| Formula | Space group | Functional | Formation energy [eV per atom] | experimental value |
|---|---|---|---|---|
| KSb | P21/c | revPBE | -0.44 | formation enthalpy = -82.42 kJ/mol (298.15 K, National Bureau of Standards selected value) |